According to r²SCAN+rVV10, Ba4LaIn4Bi5 (P4nc) has a crystal density of 7.38 g/cm^3, an energy relative to competing phases of -4 meV atom⁻¹, an E_coh of 3.48 eV atom⁻¹ and a Fermi-level density of states of 0.06 per eV per atom.
At the HSE06+D3 level, bismuth scandium sulfide (Bi3ScS6) (No. 148) shows a computed bandgap of 2.3 eV.
According to DD-r²SCANH with spin-orbit coupling, YAsP4 (No. 11) has a computed bandgap of 0.8 eV.
According to an optimally tuned hybrid with spin-orbit coupling, orthorhombic zinc silicon nitride (No. 33) has a computed bandgap of 5.5 eV.
At the HSE06 level, strontium scandate (No. 62) shows a computed direct gap Eg^dir of 5.15 eV and a computed Eg (with SOC) of 5.15 eV.
At the r²SCAN level, the (2 0 -1) face of scandium indium sulfide (Sc2InS4) (No. 12) (another cut) shows a surface energy of 0.4 J/m².
At the r²SCAN+D4 level, the (2-1-16) face of gallium zirconium iodide (Ga2ZrI6) (No. 148) shows a surface energy of 0.2 J/m².
At the r²SCAN, against HSE06's band edges level, Va(O) in gallium titanium tantalum oxide (GaTiTaO6) (No. 102) shows a depth ΔE of the deepest defect level from the closer of Ec and Ev of 0.49 eV.
At the PBEsol level, the (6 1 1) face of Sc-Sn compound Sc4Sn3 (No. 220) shows a surface energy of 1.3 J/m².
At the the study of adsorption in BEEF-vdW (on RPBE's structures) level, the (110) surface of Li5Pd3 (Cmmm) shows a BEEF-vdW ensemble uncertainty in the H adsorption energy of 0.09 eV, a BEEF-vdW ensemble uncertainty in the S adsorption energy of 0.16 eV and a BEEF-vdW ensemble standard deviation of E_ads(H) − E_ads(S) of 0.16 eV.
According to HSE06, hexagonal Gd2O2S (P-3m1) has a computed direct gap Eg^dir of 4.34 eV. When it is measured, the optical gap is 4.6 eV (roughly, at an unstated temperature).
According to r²SCAN, α-MgPd3 (I4/mmm) has a modulus of rigidity (G) of 43 GPa and a Young's modulus (Y) of 118 GPa.
At the r²SCAN+rVV10 level, the (11-21) surface of GdMgIn (P-62m) shows a surface energy of 1.2 J/m².
At the r²SCAN+rVV10 level, B(i) in indium monophosphide (remark: may include the filling of a band) shows an interstitial boron binding energy of -4.09 eV.
At the r²SCAN+rVV10 level, the K-Ga compound KGa3 (No. 119) shows a modulus of rigidity (G) of 26 GPa and a Young's modulus (Y) of 65 GPa.
At the r²SCAN level, yttrium molybdenum oxide (Y2MoO6) (No. 15) shows a bulk modulus B0 of 126 GPa.
According to r²SCAN, the (2 0 -1) face of Y-Au-Al compound Y3Au4Al7 (No. 12) has a surface energy of 1.3 J/m².
At the r²SCAN level, chromium germanium carbide MAX phase(10-10) surface (No. 194) shows a surface energy of 1.6 J/m².
At the r²SCAN level, Ga4AlN5 (I-4m2) shows a cell volume per atom of 11 Å^3/atom.
According to vdW-DF-cx, hafnium tantalum telluride (HfTa2Te6) (No. 12) has a net spin moment of 0.0 μ_B/atom.
At the HSE06 level, calcium hafnium oxide (Ca4Hf4O11) (No. 6) shows a computed direct gap Eg^dir of 1.52 eV.
According to r²SCAN+rVV10, InRe4C14O14I3(1 1 -1) surface (No. 15) has a surface energy of 0.1 J/m².
According to r²SCAN, the (110) surface of PrPtSi (I41md) has a surface energy of 1.3 J/m².
At the r²SCAN level, the (1 1 2) face of Fe-Ir compound FeIr3 (No. 139) shows a surface energy of 2.4 J/m².
At the r²SCAN+rVV10 level, thallium terbium telluride (TlTb5Te4) (No. 87) (remark: 4f moments left out) shows a net spin moment of 0.0 μ_B/atom.
According to r²SCAN, MoZn (Fd-3m) has a net spin moment of 0.0 μ_B/atom.
According to HSE06, trithallium phosphate (No. 173) has a net spin moment of 0.0 μ_B/atom.
According to r²SCAN+U, titanium tantalum oxide (Ti2TaO6) (No. 12) has a modulus of rigidity (G) of 137 GPa and a Young's modulus (Y) of 347 GPa.
At the r²SCAN level, the (2 0 -1) face of titanium vanadium selenide (TiV2Se4) (No. 12) shows an adsorption energy of COOH calculated with the r²SCAN functional of -0.32 eV, an adsorption energy of HCOO calculated with the r²SCAN functional of -1.72 eV and an E_ads(COOH) − E_ads(HCOO) (r2SCAN) of 1.395 eV.
According to r²SCAN+rVV10, the (211) surface of chalcopyrite CuAlS2 (I-42d) has a surface energy of 0.9 J/m².
According to r²SCAN, W2N3 (Cm) has a crystal density of 12.52 g/cm^3, an energy relative to competing phases of -112 meV atom⁻¹, an E_coh of 6.62 eV atom⁻¹ and a Fermi-level density of states of 0.02 per eV per atom.
At the r²SCAN+rVV10 level, Ba2CdS3 (Pnma) shows a computed bandgap of 2.6 eV.